Computed values

With HSE06@PBE, we obtain for a sheet of Bi2Te2Se a theoretical minimum vertical band gap of 1.785 eV. With HSE06@PBE, we obtain for anatase-type ZrO2 (No. 141) (uniaxial [001] strain of -0.5%) a theoretical minimum vertical band gap of 6.105 eV. Measurements on unstrained ZrO2 (monoclinic, P21/c) find a smallest direct gap of 5.3 eV (electron energy loss spectroscopy). With BLYP, we obtain for Ge2SnTiO6 (No. 123) a theoretical minimum vertical band gap of 1.800 eV. Calculations on Pb2SSe (R-3m) with PW91 yield a theoretical minimum vertical band gap of 0.270 eV. In the lab, PbS0.5Se0.5 (alloy, Fm-3m) shows a band gap of 0.33 eV (300 K). With revTPSS, we obtain for InGa2Al3Sb6 (No. 6) a theoretical minimum vertical band gap of 0.637 eV. With GW (G0W0@PBE), we obtain for MgZnCl4 (No. 10) a theoretical minimum vertical band gap of 6.512 eV. Calculations on ZrSSe (No. 12) (keeping the SnSSe lattice) with HSEsol yield a theoretical minimum vertical band gap of 1.251 eV. With revPBE+D3(BJ), we obtain for cubic Li2S ((110)-plane biaxial strain: +3.6%, cell clamped out of plane) a theoretical minimum vertical band gap of 4.368 eV. With HSE06 hybrid DFT, we obtain for Ga2TeSe (No. 187) (pressurized to 2 GPa) a theoretical minimum vertical band gap of 0.987 eV. As measured, GaTe0.5Se0.5 (alloy, monoclinic, C2/m) has a band gap of 1.8 eV (nanostructure, photoluminescence). Calculations on MgS (No. 156) ((0001) in-plane biaxial strain of +2%) with r2SCAN meta-GGA yield a theoretical minimum vertical band gap of 3.854 eV. With DFT (PBE), we obtain for Ga2AlAs3 (No. 44) ((001) in-plane biaxial strain of -1.6%) a theoretical minimum vertical band gap of 0.943 eV. Calculations on SnHfO4 (No. 113) with GW (G0W0@PBE) yield a theoretical minimum vertical band gap of 3.799 eV. With HSE06@PBE, we obtain for Zn4SnGeSi2N8 (P1) (-3% biaxial strain in the (001) plane) a theoretical minimum vertical band gap of 3.553 eV. With DFT (PBEsol), we obtain for cubic BaSnO3 (Pm-3m) (started as Pmmm) a theoretical minimum vertical band gap of 1.194 eV. In experiments on it, the smallest direct gap is 3.5 eV (single crystal, onset of direct absorption, approximate, ellipsometry). With PBE0, we obtain for HfTi2O6 (C222) (on the lattice of GeTi2O6) a theoretical minimum vertical band gap of 6.637 eV. With WC, we obtain for InAl3P4 (R3m) (+1.5% biaxial strain in the (10-10) plane) a theoretical minimum vertical band gap of 1.794 eV. With HSE06 hybrid DFT, we obtain for CdZnGe4O10 (Amm2) (-2.4% biaxial strain in the (001) plane, other dimensions held) a theoretical minimum vertical band gap of 3.471 eV. With HSE06 hybrid DFT, we obtain for YScSi2O7 (No. 5) (uniaxial [100] strain of -1%) a theoretical minimum vertical band gap of 6.857 eV. Calculations on HfZrTi2O8 (C222) with B3LYP yield a theoretical minimum vertical band gap of 4.040 eV. Calculations on MoWS4 (No. 187) ((0001) in-plane biaxial strain of -1%) with GFN1-xTB (tight binding) (remark: doubtful: it relaxed to a cell whose proportions differ from the given one's by over 8%) yield a theoretical minimum vertical band gap of 1.247 eV. In the lab, unstrained Mo0.5W0.5S2 (alloy, 2H, P63/mmc) shows a smallest direct gap of 1.94 eV (80 K, reflectance spectroscopy). Calculations on wurtzite BeSe with SCAN yield a theoretical minimum vertical band gap of 4.593 eV. In the lab, BeSe (zincblende, F-43m) shows a smallest direct gap of 5.5 eV (direct gap at zone centre). Calculations on Zn2As2O7 (No. 12) with HSE06@PBE yield a theoretical minimum vertical band gap of 3.869 eV. Calculations on HfTi3O8 (No. 71) (+2% uniaxial deformation along [010], cell otherwise fixed) with GFN1-xTB (tight binding) yield a theoretical minimum vertical band gap of 1.496 eV. Calculations on InGaPAs (No. 160) ((0001) in-plane biaxial strain of +2.4%) with r2SCAN meta-GGA yield a theoretical minimum vertical band gap of 0.368 eV.